First-principles data

As measured, the (110) surface of ZnTe (F-43m) has an ionisation energy of 5.76 eV ((110) face). DFT (PBEsol) predicts that the (110) facet of zinc-blende ZnTe (t$_{film}$ = 17.5 Å) has an ionization energy of 5.17 eV. rev-vdW-DF2 predicts that a neutral vacancy on the W sublattice (site 3 of 3) in NbW$_3$Se$_8$ [Pmm2, No. 25] (supercell size: 24 atoms) has a density of states within about 0.4 eV of the Fermi level of 0.295 states/eV per atom. DFT-LDA predicts that Zr substituting for Ti in TiMoSi2 [Pmn21] (25% Zr) has a density of states within about 0.4 eV of the Fermi level of 0.573 states/eV per atom. DFT (PBEsol) gives Bi substituting for Sn in SnSi3O8 [Immm] (1 in 4) a net spin moment of the cell of 0.926 μB and a largest spin moment on one atom of 0.135 μB. SevenNet-l3i5 (machine-learned potential) predicts that a neutral native Hg interstitial in HgBa$_2$CuO$_4$ [P4/mmm, No. 123] (32-atom supercell, referenced to the pure elements) has a defect formation energy of 1.72 eV. EAM (force field) predicts that the (101) surface of AgAu [P4/mmm] (7.0 Å film) has a surface energy of 0.95 J/m2. SevenNet-l3i5 (machine-learned potential) predicts that HfNb$_3$N$_4$ [Pm$\bar{3}$m, No. 221] has a volume of 11.2 Å³/atom. DFT (PBEsol) predicts that the (110) facet of YSc$_2$N$_3$ [I4/mmm, No. 139] (t$_{film}$ = 9.3 Å) has a mean distance to the nearest neighbour of 2.205 Å, a distance between the film's outermost nuclei of 7.129 Å and a shortest distance between two atoms of 2.141 Å. EAM (force field) predicts that the (110) facet of Ti$_2$Ag [I4/mmm, No. 139] (t$_{film}$ = 16.1 Å) has a surface energy of 1.27 J/m2. DFT-LDA predicts that the (100) facet of CaAg$_2$P$_2$ [I4/mmm, No. 139] (t$_{film}$ = 8.4 Å) has a work function of 3.99 eV. PET-OMAD-S (machine-learned potential) gives CsRbCl$_2$ [P$\bar{3}$m1, No. 164] a volume of 37.7 Å³/atom. DFT (PBE) gives Cu2In2STeSe2 [C2] an energy of formation of -0.41 eV/atom. MACE-MPA-0 (machine-learned potential) predicts that Ni$_3$GeSi$_2$ [Pmmn, No. 59] has a lowest optical phonon at the zone centre (negative if imaginary) of 105.2 cm⁻¹. DFT (PBE) predicts that a slab model of the (10$\bar{1}$0) surface of ZnO (zinc oxide) (~14 Å thick, outermost Zn replaced by Cd) has a mean distance to the nearest neighbour of 1.997 Å, a height between the outermost atoms of 12.61 Å and a distance from a replaced site to the nearest atom of the rest of the film of 2.102 Å. DFT (PBE) gives the (100) facet of rutile hafnium oxide [P4$_2$/mnm, No. 136] (t$_{film}$ = 4.9 Å) an ionization energy of 7.66 eV. DFT (PBEsol) gives a neutral H interstitial in LaYH2O4 [Pm] (32-atom cell) a largest shift of a host atom of 0.150 Å. r2SCAN meta-GGA predicts that the (111) facet of TaRu$_3$ [Pm$\bar{3}$m, No. 221] (t$_{film}$ = 8.9 Å) has a work function of 4.74 eV. DFT (PBE) gives Na$_2$ReI$_6$ [R$\bar{3}$, No. 148] a net moment of 0.33 μB/atom. DFT (PBEsol) gives the (100) facet of BaSrZrTiO$_6$ [I$\bar{4}$, No. 82] (t$_{film}$ = 8.6 Å) a mean distance to the nearest neighbour of 2.057 Å, a distance between the film's outermost nuclei of 7.801 Å and a shortest distance between two atoms of 1.756 Å. DFT (PBEsol) predicts that the (010) facet of Si$_2$GeN$_4$ [P2$_1$/m, No. 11] (t$_{film}$ = 5.9 Å) has a mean distance to the nearest neighbour of 1.692 Å, a distance between the film's outermost nuclei of 4.953 Å and a shortest distance between two atoms of 1.613 Å. DFT (PBE) predicts that the (11-20) surface of PtNiAl3 [P3m1] (4.2 Å film) has a work function of 4.63 eV. DFT (PBE) predicts that the (10$\bar{1}$0) facet of BaTaS$_3$ [P6$_3$/mmc, No. 194] (t$_{film}$ = 12.0 Å) has a mean distance to the nearest neighbour of 2.639 Å, a distance between the film's outermost nuclei of 10.16 Å and a shortest distance between two atoms of 2.469 Å. DFT (PBEsol) predicts that the (110) surface of zinc-blende ZnSe [F-43m] (17.9 Å film) has a mean distance to the nearest neighbour of 2.415 Å, a distance between the film's outermost nuclei of 16.30 Å and a shortest distance between two atoms of 2.377 Å. DFT (PBE) predicts that Cd2SSe [P3m1] has a volume of 27.8 Å³/atom.